First-principles data

crystal & symmetry & system & measured & method & remark & result \\
\hline
monoclinic Ca₂BrCl₃ & No. 6 & - & - & PBEsol & - & polycrystalline longitudinal elastic wave velocity vl 3.826 km/s; transverse sound velocity vt of the polycrystalline aggregate 2.136 km/s; θD from elastic constants 231.9 K \\
Fe₃Ni₂ & - & film with its surfaces parallel to the (0001) planes, t_film ≈ 8 Å, surface ∥ parent {111}_cubic, outermost Fe → Ru & - & WC & - & net magnetic moment μ 1.75 μB/atom \\
trigonal SnSi₂Ge₃ & No. 156 & point defect Bi_Sn, 1 out of 4 & - & PBE & - & DOS near EF (about ±0.4 eV) 0.163 states/eV per atom \\
tetragonal AgO & No. 131 & - & - & PBE+D4 & - & DOS near EF (about ±0.4 eV) 0.489 states/eV per atom \\
triclinic NaLi₃B₄O₈ & No. 1 & - & - & SevenNet-l3i5 (machine-learned potential) & doubtful: the cell and its end members may not have kept one structure & ΔH_mix relative to LiBO₂ (P21/c) and NaBO₂ (P21/c) 14.36 meV per atom \\
trigonal In₂Ga₃AlSb₆ & No. 156 & - & - & HSE06 & - & calculated gap between the highest occupied and lowest unoccupied levels 0.109 eV \\
WMoTe4 & Cm & sheet, 2 layers & - & vdW-DF2 & doubtful & CBM depth below vacuum 4.07 eV \\
monoclinic Mg₂Cd₂SeTe₃ & No. 8 & - & - & PBEsol & - & shear modulus (VRH average) 12.55 GPa; Young's modulus (Voigt–Reuss–Hill average) 34.13 GPa; ν (Hill average) 0.359 \\
Ta3VO10 & Amm2 & - & - & LAK & - & calculated widest gap in the density of states around EF 2.270 eV; calculated gap between the highest occupied and lowest unoccupied levels 2.270 eV \\
orthorhombic LiGaSSe & No. 31 & - & - & PBEsol & - & lowest ω_opt(Γ) (< 0 if imaginary) 23.77 1/cm \\
monoclinic AlIn₂GaP₄ & No. 6 & point defect Si_P (site 2 of 4), 12.5% Si-doped & undoped Al0.25Ga0.25In0.5P (alloy, F-43m): band gap = 2.25 eV (disordered alloy, at direct-indirect crossover composition) & PBEsol & - & calculated widest gap in the density of states around EF 0.756 eV; calculated gap between the highest occupied and lowest unoccupied levels 0.000 eV \\
rutile VO2 & P42/mnm & - & formation enthalpy = -713 kJ/mol (tetragonal) & PBE & - & formation energy -2.29 eV atom⁻¹ \\
orthorhombic In₂Ga₂PSb₃ & No. 38 & - & - & MACE-MPA-0 (machine-learned potential) & - & bulk modulus K 48 GPa \\
(010) monoclinic GeSiO₄ surface & No. 7 & slab thickness = 5.1 Å & - & PBE+D3 & - & E_surf 0.83 J/m2 \\
GeSnO4 & Cmmm & - & - & HSE06@PBE & - & calculated bandgap 2.85 eV \\
tetragonal CeO₂ & No. 141 & - & CeO2 (Fm-3m): volume = 13.19 Å³/atom (295 K, diffraction) & MACE-MPA-0 (machine-learned potential) & - & volume 18.3 Å^3/atom \\
bridgmanite (MgSiO3) & Pnma & (001) surface, 7.1 Å film & - & LDA & - & E_surf 1.79 J/m2 \\
trigonal Ti₂NbCN₂ & No. 156 & - & - & r2SCAN & - & a 3.058 angstrom; lattice constant c 7.514 angstrom \\
trigonal Al₆Ga₂Te₂Se₃S₃ & No. 156 & - & - & PET-OMat-S+D3(BJ) (machine-learned potential) & - & bulk modulus K 31 GPa \\
monoclinic Ga₃P₂As & No. 8 & - & - & HSE06 & - & calculated widest gap in the density of states around EF 1.997 eV; calculated gap between the highest occupied and lowest unoccupied levels 1.997 eV \\
(112̄0) rhombohedral In₂Ga₂AlSb₅ surface & No. 160 & slab thickness = 6.8 Å & - & r2SCAN & - & CBM depth below vacuum 4.53 eV \\
orthorhombic CoNi₄Si₅ & No. 65 & - & - & PBEsol & - & formation energy -0.43 eV atom⁻¹ \\
orthorhombic MgCu₂ZnO₄ & No. 47 & - & - & PBEsol & doubtful: the cell and its end members may not have kept one structure & ΔH_mix relative to Mg₃ZnO₄ (Pmmm) and Cu₃ZnO₄ (Pmmm) -32.15 meV per atom \\
(001) rock-salt InN surface & - & slab thickness = 20.9 Å & - & SevenNet-l3i5 (machine-learned potential) & - & E_surf 0.62 J/m2 \\